Calculated properties

LuNiSn4 (Cmcm, no. 63)
functional: r2SCAN, from the optical spectrum
plasma frequency ω_p of the free electrons: 4.31 eV

Zr2Ge2SbTe (P4/nmm, no. 129)
functional: DFT (r2SCAN)
calculated VBM–CBM gap: 0.00 eV

WAsSe (C2/m, no. 12)
functional: DFT (r2SCAN)
density: 9.39 g/cm^3
cohesive energy: 4.61 eV per atom
DOS at the Fermi level: 0.105 per eV per atom

Rh2IrH (P-3m1, no. 164)
functional: linear response in PBEsol
dimensionless e-ph coupling constant: 0.42

Cs2SnH2F4 (I4/mmm)
functional: r2SCAN+rVV10
calculated minimum vertical gap between the valence and conduction bands: 5.50 eV

KCuO (Cmcm, no. 63)
functional: rev-vdW-DF2
calculated VBM–CBM gap: 1.23 eV

RhSbS (P213)
functional: DFT (r2SCAN)
density: 7.63 g/cm^3
energy above the lowest-energy combination of other phases: -131 meV atom⁻¹
cohesive energy: 4.32 eV per atom
experimental value: density = 7.79 g/cm³ (pyrite type, 298 K, ordered, X-ray density)

LaNi2Be3Al6 (P6/mmm)
functional: DFT-PBE
density: 4.05 g/cm^3
energy above the lowest-energy combination of other phases: 60 meV atom⁻¹
cohesive energy: 4.16 eV per atom
DOS at the Fermi level: 0.18 per eV per atom

Cs3Ag3As2 (R-3m, no. 166), temperature: 600, doping: 19
functional: DFT-PBEsol
electron conductivity effective mass at 600 K and a carrier concentration of 10¹⁹ cm⁻³: 0.48 m₀
Fermi surface complexity factor at an electron concentration of 10¹⁹ cm⁻³ and 600 K: 2.9
n-type PF_max (best axis, 600 K, τ = 10 fs): 55.5 μW/(cm K²)
m*_cond (10¹⁹ holes/cm³, 600 K): 1.62 m₀
Fermi surface complexity factor at a hole concentration of 10¹⁹ cm⁻³ and 600 K: 2.4
best-axis power factor S²σ at optimal hole doping at 600 K for a relaxation time of 10 fs: 30.4 μW/(cm K²)

coesite (SiO2)
functional: r2SCAN, averaged at 300 K
average hole effective mass: 3.61 m₀

AlGeSbTe (P3m1, no. 156), temperature: 300, bands: hse06, carriers: holes, doping: 19
functional: perturbation theory (r2SCAN)
optical dielectric constant (AMSET input): 9.0

CaGa2 (Imma)
functional: phonons alone in r2SCAN, at 300 K
electronic mean free path ℓ at T = 300 K calculated with r²SCAN: 10.3 nm

K2PtI6 (I4/m), start: r²SCAN
functional: GW (G₀W₀@r2SCAN)
calculated VBM–CBM gap: 1.95 eV
experimental value: K2PtI6 (P4/mnc): band gap = 1.36 eV (powder)

CsInMo2O8 (P-3m1, no. 164)
functional: DFT (r2SCAN)
mean atomic volume: 20.2 Å³/atom

NbOBrCl (C2, no. 5)
functional: vdW-DF-cx
mean atomic volume: 21.6 Å³/atom

CaAc2Te3 (Immm)
functional: r2SCAN+rVV10
magnetic moment: 0.00 μB/atom

tetragonal YPO4
functional: DFT (r2SCAN)
remark: without LO-TO splitting
highest optical phonon frequency at Γ: 1057 cm-1
experimental value: highest zone-centre phonon = 1058 cm⁻¹ (Raman)

K2PdH4 (I4/mmm, no. 139)
functional: r2SCAN with spin-orbit coupling
E_g (r2SCAN+SOC): 3.00 eV

Li2InGaO4 (Pc, no. 7)
functional: r2SCAN+rVV10
magnetic moment: 0.00 μB/atom

zinc-blende BeS (F-43m, no. 216)
functional: DFT (r2SCAN)
fully quasi-harmonic mean linear thermal expansivity at T = 300 K computed with r2SCAN: 6.8 10⁻⁶/K
proportion of the expansion from positive-γ modes canceled by negative-γ modes at 300 K in r²SCAN: 0.0 %

BaAgTeBr (P4/nmm, no. 129), temperature: 300, bands: hse06, carriers: electrons, doping: 19
functional: AMSET (r2SCAN's bands fitted to HSE06's, with spin-orbit coupling)
n-type carrier mobility at 300 K computed with AMSET: 40 cm² V⁻¹ s⁻¹
second-best-axis μ_n at 300 K computed with AMSET: 51 cm² V⁻¹ s⁻¹
POP share of the total electron scattering rate at 300 K (pure crystal): 98 %
electron POP scattering rate at 300 K (undoped crystal): 135.2 per ps
μ_e (n = 10¹⁹ cm⁻³, 300 K, AMSET): 98 cm² V⁻¹ s⁻¹
electrical conductivity at an electron concentration of 10¹⁹ cm⁻³ and 300 K (AMSET): 156 S/cm

tetragonal CsAgCl2
functional: DFT (r2SCAN)
remark: or more
m_h* along the heaviest direction: 50 m₀

CaInBr3 (Cmcm, no. 63)
functional: hybrid DFT (HSE06)
calculated VBM–CBM gap: 3.88 eV

Cs2PbSe2 (Ibam)
functional: the Bethe-Salpeter equation (on r2SCAN's bands)
Bethe-Salpeter binding energy E_b of the first singlet exciton: 0.459 eV
energy of the lowest singlet exciton relative to the lowest triplet: 323.0 meV

Zr3NbO (Pm-3m)
functional: DFT (r2SCAN)
mean atomic volume: 18.1 Å³/atom

ZrIn3 (I4/mmm)
functional: phonons alone in PBEsol, at 300 K
electron MFP at 300 K: 13.8 nm

Li3Pd4Pb (I4/mmm)
functional: DFT (r2SCAN)
density: 8.94 g/cm^3
energy above the lowest-energy combination of other phases: -14 meV atom⁻¹
cohesive energy: 3.43 eV per atom
DOS at the Fermi level: 0.20 per eV per atom

fluorite-type MgF2 (Fm-3m)
functional: r2SCAN+U
magnetic moment: 0.00 μB/atom

KLiCd3O4 (Cm)
functional: hybrid DFT (HSE06)
calculated minimum vertical gap between the valence and conduction bands: 2.05 eV
density: 5.44 g/cm^3
energy above the lowest-energy combination of other phases: -15 meV atom⁻¹

RbSeO2F (P2_1/m, no. 11)
functional: DFT (r2SCAN)
magnetic moment: 0.00 μB/atom

HgAs2O6 (P-31m, no. 162)
functional: a calculation of effective masses (r2SCAN on HSE06's structure, without spin-orbit coupling)
average hole effective mass (r2SCAN): 1.05 m₀
electron density-of-states effective mass: 0.23 m₀
electron effective mass in the lightest direction: 0.24 m₀
effective electron mass m_n* in the direction of largest mass: 0.24 m₀
energy separation to the next conduction band at the CBM: 4.21 eV
hole DOS mass: 7.03 m₀

NiIrBe3 (I4mm, no. 107)
functional: DFT (r2SCAN)
mean atomic volume: 9.6 Å³/atom